LiAgO (space group P6₃/mmc, #194)
functional: MACE-MPA-0 (machine-learned potential)
single-crystal elastic constant C11: -129.0 GPa
single-crystal elastic constant C12: 344.7 GPa
single-crystal elastic constant C13: 60.58 GPa
single-crystal elastic constant C33: 135.4 GPa
single-crystal elastic constant C44: 8.71 GPa

β-GaSe (space group P6₃/mmc, #194), -1.5% equibiaxial strain in (0001)
functional: PBE+D3(BJ)
strain component in the direction normal to (0001): 0.789 %

1T-TiSe2 (space group P-3m1), at 4 GPa
functional: LDA (VWN)
density of states within about 0.2 eV of the Fermi energy: 0.332 states/eV per atom
average electron speed at the Fermi level: 4.658 10⁵ m/s

La4Ti3O12 (space group R-3)
functional: r2SCAN+D3(BJ)
cell volume per atom: 12.2 A^3/atom
measured: volume = 12.33 Å³/atom (diffraction)

ordered Ba₀.₅Ca₀.₅TiO₃ (space group Pmm2, #25)
functional: DFT (PBEsol)
calculated VBM–CBM gap: 2.09 eV

YAlN2 (space group I41/amd)
functional: PET-OMat-S (machine-learned potential)
E_f: -1.27 eV per atom

orthorhombic ZnGeN₂ (space group Pna2₁, #33), -2.4% equibiaxial strain in (010)
functional: DFT (PBE)
calculated VBM–CBM gap: 1.85 eV
measured: unstrained ZnGeN2 (Pna21): band gap = 3.4 eV (photoluminescence)

Fe13Mn3 (space group P4/mmm)
functional: PET-OMat-S (machine-learned potential)
frequency of the lowest Γ-point optical mode (negative values denote imaginary frequencies): 154.8 cm⁻¹

PbFeRu₂ (space group Fm3̄m, #225)
functional: AM05
remark: doubtful
density of states within about 0.2 eV of the Fermi energy: 0.641 states/eV per atom
near-E_F spin polarization: 36.35 %

CrCdSe₂ (space group R3m, #160), uniaxial strain ε = -2% along [112̄0]
functional: SevenNet-0 (machine-learned potential)
strain energy per atom: 0.789 meV/atom
axial stress under uniaxial loading (tensile positive): -0.491 GPa

ordered Mg₂Ge₀.₅Si₀.₅O₄ (space group P3m1, #156)
functional: SevenNet-0 (machine-learned potential)
E_f: -2.55 eV per atom

FeV₅O₉F₃ (space group Amm2, #38)
functional: PBE+U
maximum local spin moment: 4.310 μB